V (Im-3m); PET-MAD-S 1.6 (machine-learned potential); atomic volume: 13.5 Å^3/atom [experiment: volume 13.86 Å³/atom (diffraction)]
NaSrAs (F-43m), on the lattice of NaSrP; HSE; theoretical E_g: 2.21 eV
Ti4Rh3Au5 (C2/m); r²SCAN+rVV10; mean density of states in a window of roughly ±0.4 eV centred on E_F: 0.923 states/eV per atom; mixing energy relative to TiRh2 and TiAu2 in the Cmmm structure: 11.29 meV per atom
Ta4Re (R-3m); r²SCAN+rVV10; atomic volume: 17.0 Å^3/atom
Hf4AuSiC2 (P-6m2); HSE; theoretical E_g: 0.00 eV
Ge5STe4 (R3m); HSE (remark: without LO-TO splitting); top zone-centre optical mode: 298 cm⁻¹
BeHg3S4 (I-42m); MACE-MPA-0 (machine-learned potential); lowest zone-center optical phonon frequency (negative if imaginary): 33.80 cm⁻¹
MgNi2Si2 (I4/mmm); PET-OMat-S (machine-learned potential) (remark: without LO-TO splitting); top zone-centre optical mode: 482 cm⁻¹